Simulation summary

According to DFT (r2SCAN), rhombohedral Hg2Li4NiSn (R3m, #160) (+0.8% strain applied along the [0001] axis) has a lattice parameter a of 4.478 angstrom, a c of 22.79 angstrom, a ρ of 7.631 g cm⁻³, a mean nearest-neighbour (NN) spacing of 2.645 angstrom, a smallest first-neighbour distance of lithium of 2.534 angstrom and a maximum first-shell bond length around lithium of 3.372 angstrom.
According to PBE+D3(BJ), LuAuH2F2 (R3m) has a lattice parameter a of 3.449 angstrom, a c of 25.50 angstrom and a ρ of 7.812 g cm⁻³.
At the DFT-PBEsol level, hexagonal CMoSZr (P-6m2, #187) (-0.5% (0001) biaxial strain) shows a lattice parameter a of 3.331 angstrom, a c of 22.99 angstrom, a ρ of 6.951 g cm⁻³, a mean nearest-neighbour (NN) spacing of 2.315 angstrom, a smallest first-neighbour distance of carbon of 2.137 angstrom and a maximum first-shell bond length around carbon of 2.297 angstrom.
In the lab, unstrained Sr2RuO4 (K2NiF4 type, I4/mmm) shows a = 3.87, c = 12.74 Å and a density of 5.911 g/cm³. According to DFT-PBE, layered perovskite Sr2RuO4 (I4/mmm) (-2.4% biaxial strain in the (001) plane) has a lattice parameter a of 3.789 angstrom, a c of 13.11 angstrom, a ρ of 6.005 g cm⁻³, a mean nearest-neighbour (NN) spacing of 2.128 angstrom, a smallest first-neighbour distance of ruthenium of 1.894 angstrom and a maximum first-shell bond length around ruthenium of 2.123 angstrom.
In experiments on Ca6MnN5 (P63/mcm), a = 6.227, c = 12.312 Å (powder X-ray diffraction). At the DFT-PBEsol level, hexagonal Ca6MnN5 (P6_3/mcm, #193) (AFM stacking of FM (0001) layers) shows a lattice parameter a of 6.156 angstrom, a c of 12.20 angstrom, a ρ of 3.032 g cm⁻³ and a mean nearest-neighbour (NN) spacing of 2.176 angstrom.
At the DFT-PBE level, rhombohedral LuO3Y (R32, #155) (+2% (11-20) biaxial strain) shows a lattice parameter a of 5.808 angstrom, a c of 15.41 angstrom, a ρ of 7.034 g cm⁻³, a mean nearest-neighbour (NN) spacing of 2.228 angstrom, a smallest first-neighbour distance of oxygen of 2.213 angstrom and a maximum first-shell bond length around oxygen of 2.406 angstrom.
At the DFT-PBE level, Ta3Mn2FeC (Fd-3m) shows a lattice parameter a of 11.42 angstrom.
At the DFT-PBEsol level, tetragonal ordered W0.5Mo0.5O3 (P4mm, #99) shows a lattice parameter a of 5.304 angstrom, a c of 3.963 angstrom, a ρ of 5.596 g cm⁻³ and a mean nearest-neighbour (NN) spacing of 1.817 angstrom.
According to PBE+D3(BJ), AlB2N3 (P-6m2) has a lattice parameter a of 2.702 angstrom, a c of 20.29 angstrom, a ρ of 2.347 g cm⁻³ and a mean nearest-neighbour (NN) spacing of 1.592 angstrom.
At the DFT (LDA) level, monoclinic O4ScTa (Pc, #7) shows a lattice parameter a of 4.953 angstrom, a unit-cell edge length b of 5.031 angstrom, a c of 5.079 angstrom, a ρ of 7.707 g cm⁻³, a mean nearest-neighbour (NN) spacing of 1.982 angstrom and a lattice parameter β (conventional cell) of 99.29 deg.
At the DFT-PBE level, Fe6PtGe (P4/mmm) (-2.4% uniaxial strain along [001]) shows a lattice parameter a of 3.805 angstrom, a c of 6.866 angstrom, a ρ of 10.07 g cm⁻³, a mean nearest-neighbour (NN) spacing of 2.543 angstrom, a smallest first-neighbour distance of iron of 2.524 angstrom and a maximum first-shell bond length around iron of 2.691 angstrom.
Measurements on LiNbO3 (R3c) find a density of 4700 kg/m³ (single crystal, trigonal 3m). According to DFT-PBE, rhombohedral LiNbO3 (R3m, #160) has a lattice parameter a of 5.554 angstrom, a c of 7.121 angstrom, a ρ of 3.871 g cm⁻³, a mean nearest-neighbour (NN) spacing of 1.899 angstrom and a minimum pair distance r_min around Nb sites of 1.871 angstrom.
According to DFT-PBEsol, monoclinic ordered Sc0.5Al0.5N (C2/m, #12) (+1.6% (010) biaxial strain) has a lattice parameter a of 10.19 angstrom, a unit-cell edge length b of 3.003 angstrom, a c of 5.343 angstrom, a ρ of 4.118 g cm⁻³, a mean nearest-neighbour (NN) spacing of 2.104 angstrom and a smallest first-neighbour distance of nitrogen of 2.053 angstrom.
Measurements on unstrained ClRb (Fm-3m) find a density of 2.82 g/cm³ (298 K). At the DFT-PBE level, B2 ClRb (+2% (111) biaxial strain) shows a lattice parameter a of 4.029 angstrom, a ρ of 3.073 g cm⁻³, a mean nearest-neighbour (NN) spacing of 3.399 angstrom, a smallest first-neighbour distance of chlorine of 3.399 angstrom, a maximum first-shell bond length around chlorine of 3.519 angstrom and an ε_zz (z normal to the (111) plane) of -1.873 %.
At the DFT-PBE level, cubic CaMoO6Sr2 (Fm-3m, #225) (P = 4.5 GPa) shows a lattice parameter a of 8.226 angstrom, a ρ of 4.860 g cm⁻³ and a mean nearest-neighbour (NN) spacing of 2.139 angstrom.
At the DFT-PBEsol level, rhombohedral Ag5Ge2 (R-3m, #166) shows a lattice parameter a of 4.462 angstrom, a c of 21.70 angstrom, a ρ of 9.116 g cm⁻³, a mean nearest-neighbour (NN) spacing of 2.659 angstrom, a smallest first-neighbour distance of silver of 2.619 angstrom and a maximum first-shell bond length around silver of 3.435 angstrom.
At the DFT-PBE level, trigonal Al2As8Ga3In3 (P3m1, #156) (-1.2% (0001) biaxial strain) shows a lattice parameter a of 4.119 angstrom, a c of 27.67 angstrom, a ρ of 4.930 g cm⁻³, a mean nearest-neighbour (NN) spacing of 2.525 angstrom, a smallest first-neighbour distance of gallium of 2.500 angstrom and a maximum first-shell bond length around gallium of 2.520 angstrom.
At the DFT-PBEsol level, orthorhombic Bi3In4Sb (Amm2, #38) shows a lattice parameter a of 4.831 angstrom, a unit-cell edge length b of 9.817 angstrom, a c of 9.735 angstrom, a ρ of 8.688 g cm⁻³, a mean nearest-neighbour (NN) spacing of 3.071 angstrom and a smallest first-neighbour distance of antimony of 3.018 angstrom.
At the DFT-PBE level, monoclinic CoNiO2 (P2/m, #10) (-2% (010) biaxial strain) shows a lattice parameter a of 2.971 angstrom, a unit-cell edge length b of 2.965 angstrom, a c of 4.169 angstrom, a ρ of 6.766 g cm⁻³, a mean nearest-neighbour (NN) spacing of 2.084 angstrom and a smallest first-neighbour distance of cobalt of 2.084 angstrom.
At the DFT (LDA) level, HgZnS2 (P3m1) (-2% biaxial strain in the (0001) plane) shows a lattice parameter a of 3.828 angstrom, a c of 33.18 angstrom, a ρ of 6.508 g cm⁻³, a mean nearest-neighbour (NN) spacing of 2.355 angstrom, a smallest first-neighbour distance of mercury of 2.443 angstrom and a maximum first-shell bond length around mercury of 2.501 angstrom.
At the DFT-PBEsol level, cubic BaFe2LaO6 (Fm-3m, #225) (-3% strain applied along the [111] axis) shows a lattice parameter a of 7.662 angstrom, a ρ of 7.152 g cm⁻³, a mean nearest-neighbour (NN) spacing of 2.067 angstrom, a smallest first-neighbour distance of lanthanum of 2.675 angstrom, a maximum first-shell bond length around lanthanum of 2.743 angstrom and a mean transverse strain ε_trans of 0.768 %.
According to DFT (r2SCAN), Ti2CSi (Pmmn) (at 3 GPa) has a lattice parameter a of 2.982 angstrom, a unit-cell edge length b of 4.807 angstrom, a c of 7.242 angstrom, a ρ of 4.345 g cm⁻³ and a mean nearest-neighbour (NN) spacing of 2.177 angstrom.
At the DFT-PBE level, orthorhombic NbO4Ti (Pca2_1, #29) shows a lattice parameter a of 9.427 angstrom, a unit-cell edge length b of 5.328 angstrom, a c of 5.625 angstrom, a ρ of 4.814 g cm⁻³, a mean nearest-neighbour (NN) spacing of 1.941 angstrom and a smallest first-neighbour distance of titanium of 1.923 angstrom.
According to DFT-PBEsol, tetragonal ordered Sn0.0625Si0.4375Ge0.5 (P-4m2, #115) (P = 2 GPa) has a lattice parameter a of 3.934 angstrom, a c of 22.24 angstrom, a ρ of 4.326 g cm⁻³, a mean nearest-neighbour (NN) spacing of 2.397 angstrom, a smallest first-neighbour distance of tin of 2.557 angstrom and a maximum first-shell bond length around tin of 2.557 angstrom.
According to PBE+U, rhombohedral CrCu5F8 (R-3m, #166) has a lattice parameter a of 5.987 angstrom and a c of 18.99 angstrom.
At the PBE+D3(BJ) level, monoclinic O2SnZn (Pm, #6) (P = 4 GPa) shows a lattice parameter a of 4.670 angstrom, a unit-cell edge length b of 3.281 angstrom, a c of 10.95 angstrom, a ρ of 6.440 g cm⁻³, a mean nearest-neighbour (NN) spacing of 2.060 angstrom and a smallest first-neighbour distance of zinc of 1.998 angstrom.
As measured, O2V (P42/mnm) has a = 4.549 Å (tetragonal) and a density of 4.65 g/cm³ (C4 (rutile type)). At the DFT-PBE level, tetragonal rutile O2V shows a lattice parameter a of 4.588 angstrom, a c of 2.843 angstrom, a ρ of 4.602 g cm⁻³ and a mean nearest-neighbour (NN) spacing of 1.925 angstrom.
At the DFT-PBEsol level, cubic BiNb6Sb (Pm-3, #200) shows a lattice parameter a of 5.267 angstrom, a ρ of 10.10 g cm⁻³, a mean nearest-neighbour (NN) spacing of 2.689 angstrom, a smallest first-neighbour distance of bismuth of 2.951 angstrom and a maximum first-shell bond length around bismuth of 2.951 angstrom.
At the DFT-PBEsol level, monoclinic ordered Ta1.5Nb0.5O5 (Pm, #6) (P = 15 GPa) shows a lattice parameter a of 3.811 angstrom, a unit-cell edge length b of 3.754 angstrom, a c of 12.69 angstrom, a ρ of 7.278 g cm⁻³, a mean nearest-neighbour (NN) spacing of 1.871 angstrom and a smallest first-neighbour distance of oxygen of 1.795 angstrom.
According to DFT-PBE, rhombohedral CGeSi2 (R3m, #160) (-1.6% (0001) biaxial strain) has a lattice parameter a of 3.393 angstrom, a c of 18.15 angstrom, a ρ of 3.877 g cm⁻³, a mean nearest-neighbour (NN) spacing of 2.039 angstrom, a smallest first-neighbour distance of silicon of 1.913 angstrom and a maximum first-shell bond length around silicon of 2.030 angstrom.
According to DFT-PBEsol, monoclinic ordered NiGe0.5Si0.5 (P2_1/m, #11) (-1.6% (100) biaxial strain) has a lattice parameter a of 5.284 angstrom, a unit-cell edge length b of 3.358 angstrom, a c of 5.550 angstrom, a ρ of 7.355 g cm⁻³, a mean nearest-neighbour (NN) spacing of 2.287 angstrom and a smallest first-neighbour distance of germanium of 2.321 angstrom.
According to PBE+U, Ag2Pb2Fe3O6 (C2/m) has a lattice parameter a of 6.361 angstrom, a unit-cell edge length b of 10.92 angstrom, a c of 6.321 angstrom and a lattice parameter β (conventional cell) of 90.50 deg.